Sr3Sc2O5S (P4/mmm), +2.25% biaxial strain in the (001) plane, other dimensions held; M08-HX; theoretical bandgap energy 6.6 eV
GeSe8SiSn2 (P-1); HSE06+D3(BJ); theoretical bandgap energy 0.7 eV
rhombohedral Al4C3 (R-3m), +1.5% biaxial strain in the (11-20) plane; DD-r²SCANH; theoretical bandgap energy 2.3 eV [expt.: unstrained Al4C3 (R-3m): band gap = 2.3 eV (single crystal, optical absorption)]
Cs3LaS6Sc2 (Cm); DD-r²SCANH; theoretical bandgap energy 3.7 eV
Rb4S4SeTe (Cm); DFT (PBEsol); theoretical bandgap energy 1.0 eV
MgCO3 (P321), +2% uniaxial strain along [0001]; BLYP; theoretical bandgap energy 5.0 eV
O6Pd2PtTc (Cmmm); hybrid DFT (HSE06); theoretical bandgap energy 0.0 eV
La3YAg4Te8 (P1); DFT (r2SCAN); theoretical bandgap energy 1.2 eV
InTe (R-3m), -2.4% biaxial strain in the (0001) plane, other dimensions held; HSE06+D3(BJ); theoretical bandgap energy 1.0 eV [expt.: unstrained InTe (tetragonal TlSe-type, I4/mcm): band gap = 0.4 eV (77 K, scanning tunnelling spectroscopy)]
NiAs-type AlAs, -1.2% biaxial strain in the (0001) plane; DFT (PBEsol); theoretical bandgap energy 0.0 eV [expt.: unstrained AlAs (F-43m): band gap = 2.15 eV (300 K)]
SrO (P63/mmc); r²SCAN+D3(BJ); theoretical bandgap energy 3.5 eV [expt.: SrO (phase not stated): band gap = 5.7 eV (indirect, approximate)]
Al5GaSb6 (P-4m2); hybrid DFT (HSE06); theoretical bandgap energy 1.6 eV
GeInSbSe (P3m1), on the lattice of GeGaSbSe; HSE06+D3(BJ); theoretical bandgap energy 0.2 eV
CdMgPd3Si (R3m), +1.6% uniaxial strain along [1-100]; hybrid DFT (HSE06); theoretical bandgap energy 0.0 eV
LiBa4B3N6 (Im-3m); r²SCAN0; theoretical bandgap energy 4.2 eV
F5FrPb2 (I4/mmm); MS0; theoretical bandgap energy 3.8 eV
Al3As2P (I-4m2); mTASK; theoretical bandgap energy 2.7 eV
HIOSr (P63mc), at 3 GPa; B3LYP+SOC; theoretical bandgap energy 4.9 eV
CdKRbS2 (I-4m2); M06-SX; theoretical bandgap energy 2.0 eV
Hf2O7Sc2 (C2/m), on the lattice of In2Hf2O7; GW (G0W0@r²SCAN); theoretical bandgap energy 6.2 eV
Au2Br6Ru (R-3); r²SCAN+rVV10; theoretical bandgap energy 0.0 eV
AlGa2Ti (I4/mmm); hybrid DFT (HSE06); theoretical bandgap energy 0.0 eV
Ta2Zr5 (I4/mmm); HISS; theoretical bandgap energy 0.0 eV
CaGa2MgPd2 (P-3m1); HISS; theoretical bandgap energy 0.0 eV